At the hybrid DFT (HSE06) level, AlGeO$_{3}$ (space group No. 14) shows a calculated minimum direct band gap of 6.18 eV, a density ρ of 4.67 g/cm3 and a decomposition energy (negative if stable) of 11 meV per atom. According to DFT (r2SCAN), AgCuIn2S4 (space group Pc) has a calculated minimum direct band gap of 0.54 eV. According to hybrid DFT (HSE06), KF (space group No. 194) has a calculated minimum direct band gap of 7.85 eV. In the lab, KF (Fm-3m) shows a band gap of 10.8 eV. According to hybrid DFT (HSE06), RuInGa2 (space group P-421m) has a calculated minimum direct band gap of 1.17 eV. According to hybrid DFT (HSE06), Y3InTe6 (space group Cmc21) has a calculated minimum direct band gap of 1.62 eV. At the hybrid DFT (HSE06) level, Na2Mo2O7 (space group Cmce) shows a calculated minimum direct band gap of 4.58 eV. According to DFT (r2SCAN), AgMg$_{4}$V$_{3}$O$_{12}$ (space group No. 122) has a calculated minimum direct band gap of 2.62 eV. At the hybrid DFT (HSE06) level, BaLa$_{3}$LuSi$_{3}$O$_{13}$ (space group No. 173) shows a calculated minimum direct band gap of 6.52 eV. At the hybrid DFT (HSE06) level, Tl$_{2}$Ag$_{2}$Mo$_{9}$Se$_{11}$ (space group No. 15) shows a calculated minimum direct band gap of 1.48 eV, a density ρ of 7.40 g/cm3 and a decomposition energy (negative if stable) of 9 meV per atom. According to hybrid DFT (HSE06), SrCaTa$_{2}$O$_{4}$N$_{2}$ (space group No. 4) has a calculated minimum direct band gap of 3.13 eV, a calculated band gap including spin-orbit coupling of 2.80 eV, a density ρ of 7.64 g/cm3 and a decomposition energy (negative if stable) of 19 meV per atom. When SrCaTa2O4N2 (alloy, I4/mcm) is measured, the band gap is 2.35 eV (diffuse reflectance). According to hybrid DFT (HSE06), β-BiI (space group No. 12) has a calculated minimum direct band gap of 1.19 eV. Experimentally, it has a band gap of 0.12 eV (at 316 K, by angle-resolved photoemission, on a single crystal). At the hybrid DFT (HSE06) level, zinc blende MgSe (space group No. 216) shows a calculated minimum direct band gap of 3.60 eV, a density ρ of 3.24 g/cm3 and a decomposition energy (negative if stable) of 6 meV per atom. Experiment gives MgSe (F-43m) a band gap of 4.0 eV (zincblende). Experiment gives MgSe (phase not stated) a density of 4.21 g/cm³. According to hybrid DFT (HSE06), MgTi4Ni4ZnGe5 (space group R3m) has a calculated minimum direct band gap of 1.15 eV, a density ρ of 6.33 g/cm3 and a decomposition energy (negative if stable) of 53 meV per atom. At the HSE06+D3 level, Al$_{2}$SnTe (space group No. 122) shows a calculated minimum direct band gap of 1.67 eV, a calculated band gap including spin-orbit coupling of 1.41 eV, a density ρ of 4.30 g/cm3 and a decomposition energy (negative if stable) of 109 meV per atom. At the hybrid DFT (HSE06) level, Mg2SnS2Cl4 (space group P-3m1) shows a calculated minimum direct band gap of 2.79 eV and a calculated band gap including spin-orbit coupling of 2.49 eV. At the hybrid DFT (HSE06) level, Na$_{2}$SrCaHg$_{2}$Bi$_{2}$ (space group No. 122) shows a calculated minimum direct band gap of 0.47 eV. At the hybrid DFT (HSE06) level, GaAl2Sb3 (space group I-4m2) shows a calculated minimum direct band gap of 1.43 eV. According to hybrid DFT (HSE06), Cs3YSb2 (space group Ibam) has a calculated minimum direct band gap of 1.31 eV and a calculated band gap including spin-orbit coupling of 1.28 eV. According to hybrid DFT (HSE06), Zn4Sb7AsO16 (space group Pm) has a calculated minimum direct band gap of 3.56 eV. According to r²SCAN+rVV10, Be$_{3}$SnTe$_{4}$ (space group No. 6) has a calculated minimum direct band gap of 1.45 eV. According to DFT (PBEsol), NaBa4Be2Zr2B6O18ICl2 (space group P42nm) has a calculated minimum direct band gap of 4.15 eV. At the hybrid DFT (HSE06) level, BaSrF$_{4}$ (space group No. 141) shows a calculated minimum direct band gap of 8.92 eV. At the DFT (r2SCAN) level, half-Heusler LiCaP (space group F-43m) shows a calculated minimum direct band gap of 2.50 eV. At the hybrid DFT (HSE06) level, Ni$_{5}$Al$_{6}$O$_{14}$ (space group No. 10) shows a calculated minimum direct band gap of 4.75 eV.